formula, symmetry, system, method, remark, result, lab value
Pt2Mo-type VNi2, Immm, -, WC, -, density of states within about 0.2 eV of the Fermi level 0.849 states/eV per atom; mean Fermi velocity 3.513 10⁵ m/s, -
PtRu2GaAl2, Cmmm, "(100) surface plane, slab thickness = 6.4 Å", DFT-PBE, -, mean distance to the nearest neighbour 2.592 Å; distance between the film's outermost nuclei 4.620 Å; shortest distance between two atoms 2.573 Å, -
ordered Hf0.5Zr0.5TiNbN3, C2, -, DFT-PBEsol, -, calculated band gap 0.0 eV, -
HgSiN2, P3m1, "(11-20) surface plane, slab thickness = 7.8 Å", DFT (r2SCAN), "doubtful: the cells may differ in a second way, such as a distortion that only some of them made, so their differences needn't come from the stated change", electron affinity 5.3 eV, -
ScGaO3, R3c, -, DFT-PBE, -, energy of mixing from Sc2O3 and Ga2O3 in the R-3c structure 27.12 meV/atom, -
C49 ZrSi2, -, "neutral Zr-site vacancy, calculated in a cell of 30 atoms", DFT (LDA), -, density of states within about 0.4 eV of the Fermi level 0.247 states/eV per atom, -
2H-CuInO2, P63/mmc, "In-site Cd, substituted fraction x = 1/8", DFT-PBE, -, substitution energy 1.7 eV, -
B4 MgSe, -, "(11-20) surface plane, slab thickness = 6.3 Å", HSE06@PBE, -, electron affinity 3.0 eV, -
Pt, -, "neutral H at an interstitial site, 27-atom simulation cell, with respect to the elemental phases", vdW-DF-cx, doubtful: it includes the strain energy of another functional's geometry, formation energy 0.6 eV, -
ZnO, F-43m, "neutral Zn vacancy, 32-atom cell", PW91, -, net spin moment of the cell 1.932 μB; largest spin moment on one atom 0.281 μB, -
Ta8C5, R-3m, "neutral C vacancy (site 3 of 3), 26-atom cell", DFT (r2SCAN), -, mean outward shift of the defect site's first shell of neighbours 0.001 Å; largest shift of a host atom 0.058 Å, -
PdAu, R-3m, "(11-20) surface, 8.4 Å film", DFT (LDA), -, density of states within about 0.2 eV of the Fermi level 1.037 states/eV per atom, -
orthorhombic tridymite (SiO2), C2221, "(110) surface plane, slab thickness = 4.4 Å", DFT (LDA), doubtful: it includes the strain energy of another functional's geometry, surface energy 0.8 J/m2, SiO2 (amorphous): mean surface energy 0.27 J/m² (surface enthalpy)
In2Ga4As5P, Cm, -, DFT-PBEsol, -, formation energy -0.3 eV/atom, -
Hf2ZrSn3N8, P1, "neutral Zr-on-Sn antisite (site 2 of 3), 28-atom simulation cell, with respect to the elemental phases", DFT-PBEsol, -, formation energy -3.9 eV, -
WGeSi, Amm2, -, DFT-PBE, doubtful: it includes the strain energy of another functional's geometry, formation energy -0.1 eV/atom, -
CsCl-type AlNi, -, "(110) surface plane, slab thickness = 16.4 Å", DFT-PBE, -, density of states within about 0.2 eV of the Fermi level 0.462 states/eV per atom, -
VCoSi, F-43m, "(110) surface plane, slab thickness = 9.5 Å", DFT (r2SCAN), -, electron affinity 4.4 eV, -
CdCl2, P-4m2, -, SevenNet-l3i5+D3(BJ) (machine-learned potential), -, volume 28 Å³/atom, CdCl2 (R-3m): volume 24.94 Å³/atom (diffraction)
PbSiCS, R3m, -, PET-MAD-S 1.6+D3(BJ) (machine-learned potential), -, volume 22 Å³/atom, -
NbSSe, P-3m1, "P substituting for Se, 1 in 8", PET-OMat-S (machine-learned potential), doubtful: it includes the strain energy of another functional's geometry, substitution energy 1.5 eV, -
ordered Sn0.5Si0.5O2, P2, "Sn-site vanadium (site 2 of 2), substituted fraction x = 1/6", DFT-PBEsol, "doubtful: the moment doesn't fit the electron count, so bands are partly filled on this k-mesh", net spin moment of the cell 0.888 μB; largest spin moment on one atom 0.631 μB, -
ordered BaGe0.5Si0.5, -, "(010)-oriented slab, about 8 Å thick, orientation given in the ordered crystal's axes, with arsenic in place of the outermost silicon", DFT-PBEsol, -, density of states within about 0.2 eV of the Fermi level 0.923 states/eV per atom, -
zincblende Si0.5Ge0.5, F-43m, "Si-site Mn, substituted fraction x = 1/27", DFT (LDA), "doubtful: the moment doesn't fit the electron count, so bands are partly filled on this k-mesh", net spin moment of the cell 2.753 μB; largest spin moment on one atom 2.991 μB, -
Pd2Si, Fm-3m, "Pd-site Ag, substituted fraction x = 1/16", MACE-MPA-0 (machine-learned potential), -, substitution energy 1.6 eV, -
B2 AlCo, Pm-3m, -, MEAM (force field), doubtful: the cell and its end members may not have kept one structure, energy of mixing from Al and Co in the Fm-3m structure -567.2 meV/atom, -
ordered MoSe0.75Te1.25, Cm, "Te-site As (site 3 of 5), doped with 5% arsenic", rVV10, -, lattice constant a 28.17 Å; lattice constant b 3.507 Å; lattice constant c 6.070 Å; mean distance from the doped site to its 3 nearest neighbours 2.575 Å; change in volume per atom -1.177 %, -
ordered Cd0.5Zn0.5S, R3m, "Zn-site Cu, substituted fraction x = 1/7", revPBE, "doubtful: the moment doesn't fit the electron count, so bands are partly filled on this k-mesh", net spin moment of the cell 0.851 μB; largest spin moment on one atom 0.261 μB, -
Cu3P, P-3c1, -, DFT-PBE, -, lattice constant a 6.996 Å; lattice constant c 7.208 Å, "a = 6.954, c = 7.149 Å"
MnNiP, Pnma, "(010) surface plane, slab thickness = 6.9 Å", DFT-PBE, doubtful: it includes the strain energy of another functional's geometry, surface energy 1.9 J/m2, -
rhombohedral BaTiO3, R3m, "Ba-site Cs, 1-in-7 doping, with -1.6% equibiaxial strain parallel to (0001)", vdW-DF-cx, doubtful: it includes the strain energy of another functional's geometry, substitution energy 5.5 eV, -
CsLaSi4, C2221, -, PET-OMat-S (machine-learned potential), -, volume 25 Å³/atom, -